With DFT-PBE, we obtain for Hf3ZrO8 (space group Cmmm) a ΔEf of -3.37 eV per atom.
Calculations on In₂BAlN₄ (space group Cm) with LAK yield a CBM effective mass of 0.19 m_0.
Calculations on CuGeO₂ (space group P4/nmm) with vdW-DF-cx (remark: doubtful: it includes the strain energy of another functional's geometry) yield a ΔEf of -0.80 eV per atom.
Calculations on InGa₅P₃As₃ (space group Cm) (biaxial ε∥ = -2.25%, (001) plane) with PET-OMat-S (machine-learned potential) yield an energy difference ΔE with respect to the unstrained lattice of 9.401 meV per atom and a mean in-plane normal stress in the tension-positive convention of -2.994 GPa.
In the lab, unstrained ZnS (cubic, F-43m) shows a band gap of 3.68 eV (298 K). Calculations on zinc-blende ZnS (biaxial ε∥ = +0.5%, (001) plane) with DFT-PBEsol yield a theoretical lowest direct bandgap of 2.043 eV.
Experiment gives TaN (P6/mmm) a volume of 11.28 Å³/atom (diffraction). With DFT-PBEsol, we obtain for tantalum nitride (space group P6₃mc) a mean atomic volume of 12.8 Å3/atom.
Calculations on a two-dimensional (2D) nanosheet of AsSbSTe₂ (in-plane εxx = εyy = +3.2%) with HSE06+D3(BJ) yield a theoretical lowest direct bandgap of 1.387 eV.
With GLLB-SC, we obtain for Sn₃SiC₄ (space group P4̄3m) (biaxial ε∥ = +2.4%, (001) plane) a theoretical energy band gap of 2.06 eV.